First-principles data

| Formula | Space group | Case | Method | Remark | Result | expt. |
|---|---|---|---|---|---|---|
| cubic perovskite PbTiO3 | - | - | AM05 | - | mean atomic volume 12.0 Å³ per atom | PbTiO3 (P4mm): volume = 12.67 Å³/atom (158 K, diffraction) |
| GaAlSe3 | R-3c | - | PBEsol | - | ΔE_f -0.52 eV per atom | - |
| D019 V3Sn | - | under 8 GPa | LDA | - | mean atomic volume 14.0 Å³ per atom | V3Sn (P63/mmc) at ambient pressure: volume = 15.99 Å³/atom (diffraction) |
| L12 PtAu3 | - | uniaxial [111] strain of -1% | PBEsol | doubtful: the k-mesh, or the interpolation on it, may be too coarse | electronic density of states near the Fermi level (within about 0.2 eV) 0.458 states/eV per atom; average Fermi velocity 6.864 10⁵ m/s | - |